{"compound": "hafnium niobium germanide Hf₂Nb₂Ge₃", "space_group": "C2/m", "method": "PET-MAD-S 1.6 (machine-learned potential)", "Voigt–Reuss–Hill shear modulus [GPa]": 72.95, "E_VRH [GPa]": 186.2, "VRH Poisson's ratio": 0.276, "polycrystalline longitudinal sound velocity [km s⁻¹]": 4.869, "polycrystalline shear wave velocity [km s⁻¹]": 2.708, "Debye temperature from elastic wave velocities [K]": 341.7}
{"compound": "ordered Mg₀.₅Cd₀.₅S", "space_group": "P4̄m2", "system": "on the lattice of MgCdSe2", "method": "r2SCAN", "Voigt–Reuss–Hill shear modulus [GPa]": 20.59, "E_VRH [GPa]": 50.79, "elastic constant C11 [GPa]": 64.02, "elastic constant C12 [GPa]": 8.97, "elastic constant C13 [GPa]": 22.85}
{"compound": "intermetallic Fe₇Ir", "space_group": "P4/mmm", "method": "PET-OMat-S (machine-learned potential)", "Voigt–Reuss–Hill shear modulus [GPa]": 84.67, "E_VRH [GPa]": 213.0, "elastic constant C11 [GPa]": 269.6, "elastic constant C12 [GPa]": 57.39, "elastic constant C13 [GPa]": 107.6, "elastic constant C33 [GPa]": 237.0}
{"compound": "cerium arsenide CeAs₅", "space_group": "P2₁/m", "method": "PET-OMat-S (machine-learned potential)", "Voigt–Reuss–Hill shear modulus [GPa]": 26.90, "E_VRH [GPa]": 67.24, "maximum phonon frequency at Γ (simulation cell) [1/cm]": 233.2, "VRH Poisson's ratio": 0.250, "polycrystalline longitudinal sound velocity [km s⁻¹]": 3.625, "polycrystalline shear wave velocity [km s⁻¹]": 2.093}
{"compound": "intermetallic ZnSnBi₂", "space_group": "P4/mmm", "method": "PET-OMat-S (machine-learned potential)", "Voigt–Reuss–Hill shear modulus [GPa]": 5.64, "E_VRH [GPa]": 16.26, "elastic constant C11 [GPa]": 50.92, "elastic constant C12 [GPa]": 44.30, "elastic constant C13 [GPa]": 38.94, "elastic constant C33 [GPa]": 75.15}
{"compound": "sodium chloride NaCl", "method": "vdW-DF2", "Voigt–Reuss–Hill shear modulus [GPa]": 18.13, "E_VRH [GPa]": 45.17, "elastic constant C11 [GPa]": 61.80, "elastic constant C12 [GPa]": 13.51, "elastic constant C44 [GPa]": 14.95, "measured": "shear modulus = 14.7 GPa (halite, 298 K), Young's modulus = 38.3 GPa (halite), C11 = 48.7 GPa (single crystal, 300 K), C12 = 12.3 GPa (rock-salt, single crystal, 293 K), C44 = 12.6 GPa (single crystal, 298 K, adiabatic)"}
{"compound": "zirconium molybdenum silicide ZrMoSi", "space_group": "P6̄2m", "method": "PET-OMat-S (machine-learned potential)", "Voigt–Reuss–Hill shear modulus [GPa]": 86.15, "E_VRH [GPa]": 220.9, "energy per atom referenced to the Pnma structure [meV atom⁻¹]": 56.27, "VRH Poisson's ratio": 0.282, "polycrystalline longitudinal sound velocity [km s⁻¹]": 6.347, "polycrystalline shear wave velocity [km s⁻¹]": 3.496}
{"compound": "Hg3Zn5S6Se2", "space_group": "P3m1", "method": "Stillinger-Weber (force field)", "Voigt–Reuss–Hill shear modulus [GPa]": 26.47, "E_VRH [GPa]": 71.41, "elastic constant C11 [GPa]": 112.8, "elastic constant C12 [GPa]": 60.20, "elastic constant C13 [GPa]": 59.13, "elastic constant C33 [GPa]": 126.0}
{"compound": "SrHOBr", "space_group": "P63mc", "method": "MACE-MPA-0 (machine-learned potential)", "Voigt–Reuss–Hill shear modulus [GPa]": 14.54, "E_VRH [GPa]": 38.29, "elastic constant C11 [GPa]": 62.82, "elastic constant C12 [GPa]": 25.40, "elastic constant C13 [GPa]": 20.64, "elastic constant C33 [GPa]": 55.94}
{"compound": "intermetallic Au₈Zn₃", "space_group": "C2/m", "method": "PET-OMat-S (machine-learned potential)", "Voigt–Reuss–Hill shear modulus [GPa]": 22.86, "E_VRH [GPa]": 64.44, "VRH Poisson's ratio": 0.409, "polycrystalline longitudinal sound velocity [km s⁻¹]": 3.088, "polycrystalline shear wave velocity [km s⁻¹]": 1.209, "Debye temperature from elastic wave velocities [K]": 158.4}
{"compound": "Al₆PAs₅", "space_group": "R3", "method": "GFN1-xTB (tight binding)", "Voigt–Reuss–Hill shear modulus [GPa]": 29.75, "E_VRH [GPa]": 77.80, "elastic constant C11 [GPa]": 109.8, "elastic constant C12 [GPa]": 52.43, "elastic constant C13 [GPa]": 36.78, "elastic constant C33 [GPa]": 136.0}
{"compound": "SrSbO₃", "space_group": "C2/m", "method": "PBEsol", "remark": "doubtful: two programs disagree under PBEsol", "Voigt–Reuss–Hill shear modulus [GPa]": 48.26, "E_VRH [GPa]": 129.6, "VRH Poisson's ratio": 0.342, "polycrystalline longitudinal sound velocity [km s⁻¹]": 5.795, "polycrystalline shear wave velocity [km s⁻¹]": 2.838, "Debye temperature from elastic wave velocities [K]": 391.3}
{"compound": "wurtzite HgS", "method": "PET-OMat-S (machine-learned potential)", "Voigt–Reuss–Hill shear modulus [GPa]": 16.01, "E_VRH [GPa]": 43.40, "elastic constant C11 [GPa]": 72.07, "elastic constant C12 [GPa]": 42.42, "elastic constant C13 [GPa]": 34.63, "elastic constant C33 [GPa]": 84.25}
{"compound": "ZrTeHI", "space_group": "R3m", "method": "PET-OMat-S+D3(BJ) (machine-learned potential)", "Voigt–Reuss–Hill shear modulus [GPa]": 27.81, "E_VRH [GPa]": 69.04, "elastic constant C11 [GPa]": 121.8, "elastic constant C12 [GPa]": 29.97, "elastic constant C13 [GPa]": 15.67, "elastic constant C33 [GPa]": 60.80}
{"compound": "ordered Ta₀.₇₅Nb₀.₂₅Mo", "space_group": "P4/mmm", "method": "PET-OMat-S (machine-learned potential)", "Voigt–Reuss–Hill shear modulus [GPa]": 58.28, "E_VRH [GPa]": 160.6, "elastic constant C11 [GPa]": 292.2, "elastic constant C12 [GPa]": 207.9, "elastic constant C13 [GPa]": 157.6, "elastic constant C33 [GPa]": 345.1}
{"compound": "K₃LuH₂F₄", "space_group": "C2/m", "method": "PET-MAD-S 1.6 (machine-learned potential)", "Voigt–Reuss–Hill shear modulus [GPa]": 13.82, "E_VRH [GPa]": 35.55, "VRH Poisson's ratio": 0.286, "polycrystalline longitudinal sound velocity [km s⁻¹]": 3.734, "polycrystalline shear wave velocity [km s⁻¹]": 2.044, "Debye temperature from elastic wave velocities [K]": 256.2}